Simulation summary

WC predicts that D019 LaAl₃ (remark: doubtful: it includes the strain energy of another functional's geometry) has a heat of formation of -0.46 eV/atom. As measured, it has a formation enthalpy of -176 kJ/mol (powder, direct calorimetry).